Calculated properties

[PBE+D3] spinel CoCr2O4 (Fd-3m) (remark: D3 may have made this false): static εr = 17.6
[G0W0 from r2SCAN, plus r2SCAN's shift by spin-orbit coupling] wurtzite MgTe (P63mc), on the r2SCAN+rVV10 structure: calculated band-gap energy = 3.88 eV; vs experiment: band gap = 3.49 eV (β, wurtzite, direct)
[r2SCANh] potassium tetracyanocadmate (K2Cd(CN)4) (Fd-3m, no. 227): average volume per atom = 24.2 Å^3/atom; vs experiment: volume = 24.06 Å³/atom (diffraction)
[r2SCAN with spin-orbit coupling] α-tin monosulfide, based on the r²SCAN-rVV10 crystal structure (remark: by independent particles and with the shift to HSE06's gap, at long wavelengths): real part of the refractive index = 3.50, linear birefringence = 0.206; vs experiment: SnS (Pnma): refractive index = 3.6 (single crystal, doped, infrared reflectivity)
[GLLB-SC] TlSe-type thallium indium diselenide, based on the r²SCAN-rVV10 crystal structure: calculated smallest direct gap = 1.50 eV; vs experiment: smallest direct gap = 1.36 eV (TlSe type, single crystal, forbidden direct transition fit, optical absorption)
[HSEsol] dicalcium cuprate (Ca2CuO3) (Immm, no. 71): Debye temperature = 595 K; vs experiment: Debye temperature = 513 K (polycrystal, calorimetric, heat capacity fit)
[G0W0 from r2SCAN] rock-salt NaCl (Fm-3m), on the r2SCAN structure: calculated band-gap energy = 8.71 eV; vs experiment: band gap = 8.5 eV
[r2SCANh] intermetallic RuIn3 (P42/mnm, no. 136): calculated band-gap energy = 0.74 eV
[r2SCAN+rVV10, harmonic] cadmium chloride (CdCl2) (R-3m, no. 166) (remark: without LO-TO splitting): highest Γ-point phonon frequency = 233 cm^-1
[QSGW] strontium lithium nitridoaluminate (LiSrAl3N4) (P-1, no. 2), structure relaxed at the r²SCAN level: calculated smallest direct gap = 6.06 eV
[r2SCAN0] potassium copper niobium sulfide K2CuNbS4 (Fddd, no. 70): calculated smallest direct gap = 4.13 eV
[LAK] γ′-trinickel aluminide: aggregate shear modulus = 90.0 GPa, effective isotropic Young modulus Y = 230 GPa, isotropic Poisson's ratio = 0.278, C11 = 237 GPa, C12 = 141 GPa, C13 = 141 GPa; vs experiment: shear modulus = 77 GPa (γ', polycrystalline average), Young's modulus = 203.1 GPa (L1_2), Poisson's ratio = 0.305 (polycrystal, 298 K), C11 = 223 GPa (single crystal, 300 K), C12 = 148.6 GPa (cubic, single crystal)